r2SCAN+D3(BJ)-ATM predicts that Sr2HfO4 (Pbam) (+3% biaxial strain in the (001) plane, other dimensions held) has an energy relative to the unstrained cell of 22.38 meV/atom and a mean in-plane stress, positive in tension of 7.521 GPa. PBEsol gives AcRb2Se4Y (P2/m) a transverse speed of sound in a polycrystal of 2.006 km/s and an elastic Debye temperature of 207.9 K. PET-OMAD-S (machine-learned potential) predicts that BaIn2P2 (R-3m) has a shear modulus (Hill average) of 29.51 GPa, a Young's modulus (Hill average) of 73.96 GPa, an elastic constant C11 of 96.40 GPa, an elastic constant C12 of 24.03 GPa, an elastic constant C13 of 28.82 GPa and an elastic constant C33 of 93.30 GPa. PBEsol predicts that SrLuSb (I4/mmm) has an energy of formation of -0.81 eV/atom. rVV10 predicts that Ti2Mo2S5Se3 (P3m1) (+2.25% shear strain between [11-20] and [1-100]) (remark: without LO-TO splitting) has a top optical phonon of 413 cm-1. r2SCAN+SOC predicts that C3Ta2Zr4 (P3m1) has a density of states within about 0.2 eV of the Fermi level of 0.869 states/eV per atom. r²SCAN gives In5Sn (Cmmm) a volume of 26.5 Å³/atom. PBEsol gives AsO3Y (R3m) a mean electron mass of 0.93 m_e. PBEsol gives H6PdPt (R-3) (+1.6% biaxial strain in the (10-10) plane) a lowest optical phonon at the zone centre (negative if imaginary) of 102.5 cm⁻¹. TM gives Mg5S2Se2Te (R3m) a mean electron mass of 0.24 m_e. r2SCAN+rVV10 predicts that O3S (P21/c) (+2.25% biaxial strain in the (001) plane, other dimensions held) has an energy relative to the unstrained cell of 2.146 meV/atom and a mean in-plane stress, positive in tension of 1.100 GPa. r²SCAN predicts that Fr5CuO2Te (P4/mmm) (-1% biaxial strain in the (110) plane) has a lowest optical phonon at the zone centre (negative if imaginary) of 25.85 cm⁻¹. MACE-MPA-0 (machine-learned potential) predicts that orthorhombic GeNi (+0.8% biaxial strain in the (010) plane) (remark: without LO-TO splitting) has a top optical phonon of 249 cm-1. optPBE-vdW predicts that CdMgS3Zn (Imm2) has a theoretical smallest direct gap of 1.868 eV. r²SCAN gives C4HfZr3 (Pm-3m) (on the lattice of HfNb3C4) a density of states within about 0.2 eV of the Fermi level of 0.116 states/eV per atom. r²SCAN gives AlNi2In (P63/mmc) an energy of formation of -0.36 eV/atom. PBEsol gives Ag3In3SeTe5 (Cm) a mean distance from Se to its 6 nearest neighbours of 2.848 Å and a mean distance from Te to its 6 nearest neighbours of 2.958 Å. DSH predicts that MgO4Sn3 (Amm2) has a theoretical smallest direct gap of 3.351 eV. r2SCAN+SOC gives H6Rb2Sn (P-3m1) (on the lattice of K2SnH6) a theoretical smallest direct gap of 1.914 eV. PET-MAD-S 1.6 (machine-learned potential) gives AsBiOSr4 (I4mm) a volume of 29.9 Å³/atom. MACE-MPA-0 (machine-learned potential) predicts that Cd2CsKOSe2 (Cm) has a volume of 29.3 Å³/atom. LDA predicts that Br5Cs2ITi (I4mm) has an energy of formation of -1.87 eV/atom. SevenNet-l3i5 (machine-learned potential) gives wurtz-stannite CdCu2Se4Si (+3% uniaxial strain along [010]) a volume of 23.4 Å³/atom. r2SCAN+rVV10 gives HfMgN2 (R-3m) a volume of 11.1 Å³/atom. r²SCAN gives Ca6SSe3Te2 (C2/m) an energy of formation of -2.18 eV/atom. PET-MAD-S 1.6 (machine-learned potential) gives BaCuS3Sc (Cmcm) a volume of 21.4 Å³/atom. HSE06 predicts that BrF2IPdRb2 (Pm) (remark: doubtful: it includes the strain energy of another functional's geometry) has an energy of mixing from Rb2PdF2Br2 and Rb2PdF2I2 in the Pmm2 structure of 0.778 meV/atom. HSE12s predicts that AuGe2La (R-3m) has a lowest optical phonon at the zone centre (negative if imaginary) of 91.06 cm⁻¹. r²SCAN predicts that C5HfNb2Si2 (R3m) has a lattice constant a of 3.289 Å, a lattice constant c of 41.70 Å, a density of 6.128 g/cm³ and a mean distance to the nearest neighbour of 1.976 Å. LDA gives CdS (R3m) (+2.25% biaxial strain in the (0001) plane) a volume of 24.5 Å³/atom. As measured, unstrained CdS (F-43m) has a volume of 24.81 Å³/atom (diffraction). HSE12s predicts that MnNiRhSc (Pmmm) has a volume of 15.3 Å³/atom. SevenNet-l3i5 (machine-learned potential) predicts that MoRhV6 (Cmmm) has a bulk modulus of 194 GPa.